DFT results

At the DFT-LDA level, 2H-Si0.5Ge0.5 shows a shear modulus (VRH average) of 62.16 GPa, a VRH Young's modulus of 150.3 GPa, an elastic stiffness c11 of 179.4 GPa, an elastic stiffness c12 of 46.50 GPa and an elastic stiffness c13 of 29.32 GPa. Measurements on unstrained GeO2 (P42/mnm) find an electronic permittivity of 4.4 (along c). Measurements on unstrained GeO2 (tetragonal, rutile, P42/mnm) find a refractive index of 2.05. At the DFT-LDA level, rutile GeO2 (P42/mnm) (+1.6% uniaxial strain along [100]) shows an average ε∞ of 4.454 and a directionally averaged long-wavelength refractive index of 2.110. At the DFT (PBEsol) level, TiSi3C4 (P3m1) ((0001) biaxial strain, ε = +1.6%) shows a mean atomic volume of 11.2 Å³ per atom. According to DFT (PBEsol), Sn2GeSi5 (Cmm2) has a mean atomic volume of 23.6 Å³ per atom. According to DFT (PBE), ordered Mg0.5Zn0.5O (Cm) has a mean atomic volume of 12.2 Å³ per atom. According to MACE-MPA-0 (machine-learned potential), Al2TaNbO8 (I-4m2) has a mean atomic volume of 11.0 Å³ per atom. At the DFT (PBEsol) level, HfZr2TiO8 (I-4) (+2% axial strain in the [001] direction) shows a lattice constant a of 4.995 Å, a lattice constant c of 10.57 Å, a crystal density of 6.763 g/cc, an avg. NN distance rNN of 1.969 Å, a shortest Hf–neighbor distance in the first coordination shell of 2.027 Å and a maximum distance from Hf to its first-shell neighbors of 2.027 Å. According to DFT (PBEsol), alpha-LiFeO2-type lithium indium oxide (ε_biax = +3.6% in the (001) plane, all other strains zero) has an εs of 36.2. According to GW (G0W0@PBE), BiSbSeTe2 (R3m) (remark: doubtful: the gap is so narrow that the bands may be crossed or inverted) has a theoretical lowest direct band-gap energy E_dir of 0.125 eV. According to DFT (PBEsol), a freestanding sheet of BiScSe2Te has an electron affinity (EA) of 5.11 eV. According to DFT-LDA, a sheet of ZrTiSn2S8 (+3% biaxial strain in its plane) has an E_vac − E_VBM of 6.83 eV. According to DFT-LDA, Na2Hf2O5 (P4/mmm) has a heat of formation of -3.20 eV/atom. At the HSE06@PBE level, ordered Ge0.25Si0.75 (P2/m) (+0.5% axial strain in the [100] direction) shows a theoretical lowest direct band-gap energy E_dir of 0.989 eV. In experiments on unstrained Zr0.5Ti0.5O2 (orthorhombic, Pbcn), the density is 5.15 g/cm³ (theoretical density from unit cell). At the DFT (PBE) level, ordered Zr0.5Ti0.5O2 (P21/m) ((100) biaxial strain, ε = +1.5%) shows a lattice constant a of 5.356 Å, a b of 3.512 Å, a lattice constant c of 7.525 Å, a crystal density of 4.915 g/cc, an avg. NN distance rNN of 1.982 Å and a shortest O–neighbor distance in the first coordination shell of 1.944 Å. According to DFT (PBE), ZrSiCSn (Pmm2) has a crystal density of 5.542 g/cc, an avg. NN distance rNN of 2.191 Å, a lattice constant a of 3.070 Å, a b of 3.262 Å, a lattice constant c of 7.483 Å and an average distance from the Zr site to its 2 nearest neighbors of 2.837 Å. According to DFT (PBE), InGaSbCl (P3m1) (using the InGaSbBr cell parameters) has an electronic density of states near the Fermi level (within about 0.2 eV) of 0.264 states/eV per atom. At the PBE+U level, Mn6MoO12 (R-3) shows a mean atomic volume of 10.8 Å³ per atom. According to PW91, Sr2Cu3O4Cl2 (I4/mmm) (remark: doubtful) has a total magnetic moment per atom of 0.00 μ_B/atom. When AgLaNb2O7 (I41/acd) at ambient pressure is measured, the volume is 14.63 Å³/atom (diffraction). According to DFT (PBE), AgLaNb2O7 (I-4m2) (P = 2.5 GPa) has a mean atomic volume of 14.8 Å³ per atom. According to r2SCAN meta-GGA, PtPdSi2 (Pmc21) (-1% axial strain in the [001] direction) has an electronic density of states near the Fermi level (within about 0.2 eV) of 0.232 states/eV per atom, an elastic strain energy of 1.011 meV/atom and a tension-positive uniaxial stress of -2.191 GPa. According to PBE+D3(BJ), MoReS2Se2 (R3m) has a heat of formation of -0.54 eV/atom. According to PET-OMat-S (machine-learned potential), TaVC (P3m1) has a shear modulus (VRH average) of 94.81 GPa, a VRH Young's modulus of 248.8 GPa, an elastic stiffness c11 of 402.4 GPa, an elastic stiffness c12 of 122.9 GPa, an elastic stiffness c13 of 134.9 GPa and an elastic stiffness c33 of 397.6 GPa. According to DFT (PBE), Mn2NiCuSb2 (R3m) (+1.6% axial strain in the [0001] direction) has a total magnetic moment per atom of 1.46 μ_B/atom. At the DFT (PBEsol) level, ZrS2 (zirconium disulfide) (I41/amd) shows a mean atomic volume of 23.0 Å³ per atom.